Simulation summary

Compound; Symmetry; Case; Method; Remark; Result; experiment
NbO; No. 221; [111] axis strained uniaxially by +0.5%; N12; -; V/N 12.2 Å³ per atom; unstrained NbO (Pm-3m): volume = 12.44 Å³/atom (diffraction)
AsCaCu; No. 129; -; OFR2; -; electronic density of states near the Fermi level (within about 0.4 eV) 0.103 states/eV per atom; -
L12 Pd₃Sn; No. 221; -; PBEsol+DMFT; -; calculated band gap Eg 0.00 eV; -
GaAlB2P4; Pm; -; BLYP; -; calculated smallest valence-to-conduction band gap at the same k-point 1.051 eV; -
chalcopyrite P₂SiZn; -; +1.6% axial strain along [100] at fixed cross-section; PET-OMat-S (machine-learned potential); -; "elastic strain energy 2.064 meV atom⁻¹; uniaxial stress (+ tensile, − compressive) 2.120 GPa"; -
BaLaO₆RuSr; No. 146; +3% axial strain along [11-20] at fixed cross-section; PBEsol; not the ground state; net magnetic moment μ 0.30 μB/atom; -
AuLaSSrTe₂; No. 63; +1.6% equibiaxial strain in (001); HISS; -; calculated band gap Eg 1.69 eV; -
wurtzite TeZn; No. 186; [0001] axis strained uniaxially by +1.5%; PBEsol; -; V/N 28.2 Å³ per atom; unstrained TeZn (P63mc): volume = 27.59 Å³/atom (diffraction)